DFT results

We ran MACE-MPA-0 (machine-learned potential) on Ir3Zn (P-6m2) (remark: without LO-TO splitting) and found that its highest zone-center phonon frequency is 177 cm-1.
We ran PBEsol on NaBiS2 (R-3m) (on the lattice of NaDyS2) (remark: without LO-TO splitting) and found that its highest zone-center phonon frequency is 268 cm-1.
When 4H hexagonal Ag ((0001) biaxial strain, ε_∥ = +2%, ε_⊥ = 0) is calculated with EAM (force field) (remark: without LO-TO splitting), the highest zone-center phonon frequency is 159 cm-1.
We ran r2SCAN on Ir6SiGe (I-42m) (+2.25% uniaxial strain parallel to [001]) (remark: without LO-TO splitting) and found that its highest zone-center phonon frequency is 387 cm-1.
When RbAu3Si (R3m) is calculated with LDA (remark: without LO-TO splitting), the highest zone-center phonon frequency is 327 cm-1.
We ran PBEsol on CdHg2SeTe2 (I-4m2) (remark: without LO-TO splitting) and found that its highest zone-center phonon frequency is 157 cm-1.
We ran PBEsol on Ag3ZnIn2 (P4/mmm) (remark: without LO-TO splitting) and found that its highest zone-center phonon frequency is 153 cm-1.
When RbCuS (P63/mmc) is calculated with vdW-DF-cx (remark: without LO-TO splitting), the highest zone-center phonon frequency is 263 cm-1.
When PbRuTeO6 (P312) (at 5 GPa) is calculated with r2SCAN (remark: without LO-TO splitting), the highest zone-center phonon frequency is 675 cm-1.
When CsCuCdS2 (Cmme) (constrained to the CsCuCdSe2 lattice) is calculated with r2SCAN (remark: without LO-TO splitting), the highest zone-center phonon frequency is 370 cm-1.
When TaSi5C4Ge2 (P3m1) is calculated with r2SCAN (remark: without LO-TO splitting), the highest zone-center phonon frequency is 839 cm-1.
We ran PET-OMat-S (machine-learned potential) on Hf2RhCu3 (P4mm) (at 4 gigapascals) (remark: without LO-TO splitting) and found that its highest zone-center phonon frequency is 202 cm-1.
When Ag2AuTlTiS4 (P-42m) is calculated with PBEsol (remark: without LO-TO splitting), the highest zone-center phonon frequency is 394 cm-1.
We ran rVV10 on SnSe (P3m1) (under biaxial strain of -1.2% in the (0001) plane) (remark: doubtful: it relaxed to a cell whose proportions differ from the given one's by over 8%; without LO-TO splitting) and found that its highest zone-center phonon frequency is 168 cm-1.
When NbMoGe2 (P3m1) is calculated with PET-OMat-S (machine-learned potential) (remark: without LO-TO splitting), the highest zone-center phonon frequency is 313 cm-1.
We ran HSE06 on CsAlF4 (P4/mmm) (on the lattice of RbAlF4) (remark: without LO-TO splitting) and found that its highest zone-center phonon frequency is 708 cm-1.
When MgZrO3 (R32) is calculated with PBEsol (remark: without LO-TO splitting), the highest zone-center phonon frequency is 729 cm-1.
We ran HSE06 on Zr3As4 (I-43d) (remark: without LO-TO splitting) and found that its highest zone-center phonon frequency is 231 cm-1.
When RbNa2Sc3S6 (Cm) (constrained to the RbNa2Sc3Se6 lattice) is calculated with PET-OMAD-S (machine-learned potential) (remark: doubtful: a control may not isolate what it is meant to, or may not be quite as described; without LO-TO splitting), the highest zone-center phonon frequency is 306 cm-1.
When Ga2AlTe3 (C2/m) (+2.4% strain along [010], no Poisson relaxation) is calculated with PET-OMat-S+D3(BJ) (machine-learned potential) (remark: without LO-TO splitting), the highest zone-center phonon frequency is 364 cm-1.
When Zn3N2 (P-3m1) is calculated with HSE06 (remark: without LO-TO splitting), the highest zone-center phonon frequency is 427 cm-1.
When Cd2HgZnSe4 (R3m) is calculated with r2SCAN (remark: without LO-TO splitting), the highest zone-center phonon frequency is 220 cm-1.
When ε-InSe (at 2 gigapascals) is calculated with rev-vdW-DF2 (remark: without LO-TO splitting), the highest zone-center phonon frequency is 228 cm-1. In the lab, InSe (P-6m2) at ambient pressure shows a highest zone-centre phonon of 226 cm⁻¹ (Raman scattering).
When SrHfAu2 (P4/mmm) is calculated with HISS (remark: without LO-TO splitting), the highest zone-center phonon frequency is 134 cm-1.
We ran r2SCAN on Mg2CoZn2Ag (C2/m) (remark: without LO-TO splitting) and found that its highest zone-center phonon frequency is 300 cm-1.
When In2GaAsSb2 (P3m1) (+1.5% biaxial strain in the (0001) plane) is calculated with SevenNet-0+D3(BJ) (machine-learned potential) (remark: without LO-TO splitting), the highest zone-center phonon frequency is 199 cm-1.
We ran PBEsol on NaS (P-1) (remark: without LO-TO splitting) and found that its highest zone-center phonon frequency is 446 cm-1. In experiments on NaS (P63/mmc), the highest zone-centre phonon is 450 cm⁻¹ (powder, Raman).
We ran PBEsol on LaPd4Zn (Cmmm) ((100) biaxial strain, ε_∥ = -4.5%, ε_⊥ = 0) (remark: without LO-TO splitting) and found that its highest zone-center phonon frequency is 318 cm-1.
We ran r2SCAN on SnSi5 (I-4m2) (remark: without LO-TO splitting) and found that its highest zone-center phonon frequency is 482 cm-1.
When EuAs2O4I (P4/mmm) is calculated with PBEsol (remark: without LO-TO splitting), the highest zone-center phonon frequency is 470 cm-1.
When Mg2AlGa3O8 (R-3m) is calculated with PBEsol (remark: without LO-TO splitting), the highest zone-center phonon frequency is 692 cm-1.
We ran PET-OMat-S (machine-learned potential) on BaScSe2 (R-3m) (remark: without LO-TO splitting) and found that its highest zone-center phonon frequency is 203 cm-1.